First-principles data

r2SCAN+rVV10 run on ThSe2Cl2 (C2/m) (remark: doubtful) finished: hole effective mass (harmonic mean over directions) = 1.175 m_e
r2SCAN+rVV10 run on Sc2Se2Te (R-3m, #166) finished: hole effective mass (harmonic mean over directions) = 0.284 m_e
r2SCAN run on NiPtF6 (R-3, #148) finished: V/N = 11.9 A^3/atom; vs lab value: volume = 12.00 Å³/atom (diffraction)
r2SCAN+rVV10 run on HgSnSe (Cmme, #67), (001) biaxial strain, ε = -2% finished: DOS within ~0.2 eV of EF = 0.140 states/eV per atom, strain energy = 8.708 meV per atom, average in-plane normal stress (+ tensile, − compressive) = -2.693 GPa
r2SCAN+D3(BJ)-ATM run on K3Na3SbAs2H3 (R3, #146) finished: hole effective mass (harmonic mean over directions) = 0.848 m_e
PBEsol run on InGa2AlAs4 (Pmm2), +0.8% biaxial strain in the (100) plane finished: computed Eg (direct) = 0.324 eV
MS1 run on Ag2HgSnSe4 (I-42m) finished: E_f = -0.22 eV atom⁻¹
r2SCAN run on MgZn2AsClI2 (Pm, #6) finished: cell length a = 6.983 Å, cell parameter along the b axis = 4.167 Å, lattice parameter c = 7.256 Å, mass per unit volume = 4.084 g/cm^3, mean nearest-neighbor separation = 2.483 Å, β angle of the conventional unit cell = 90.62 deg
r2SCAN run on MgScGaO4 (Imma, #74) finished: electron effective mass m* = 0.44 m_e
MACE-MPA-0 (machine-learned potential) run on LiHg2TlSe2S2 (C2, #5) finished: lowest zone-centre optic mode frequency (negative when imaginary) = 23.15 cm⁻¹
HSE06 run on CaNi3ZnAl (P2/m, #10), uniaxially strained by -1.5% along [100], zero transverse strain finished: computed band-gap energy = 0.00 eV
HSEsol run on SeTe2 (P1, #1) (remark: doubtful: the cells may differ in a second way, such as a distortion that only some of them made, so their differences needn't come from the stated change) finished: computed Eg (direct) = 1.132 eV